{"formula": "trigonal MgGeN2", "sg": "P3m1, no. 156", "observed": "MgGeN2 (Pna21): band gap = 4.28 eV (film, optical transmittance)", "xc": "r²SCAN", "calculated minimum direct band gap [eV]": 0.609}
{"formula": "cubic KNaZn2F6", "sg": "Fm-3m, no. 225", "xc": "PBE+D3(BJ)", "calculated minimum direct band gap [eV]": 3.527}
{"formula": "33R-SiC", "observed": "SiC (cubic, F-43m): smallest direct gap = 6.0 eV (300 K)", "xc": "WC", "calculated minimum direct band gap [eV]": 3.023}
{"formula": "tetragonal MgGeO2", "sg": "P4mm, no. 99", "case": "at 6 GPa", "xc": "HSE06@PBE", "remark": "doubtful: the step to a band edge, which was taken from another method's bands, may not hold here", "calculated minimum direct band gap [eV]": 2.140}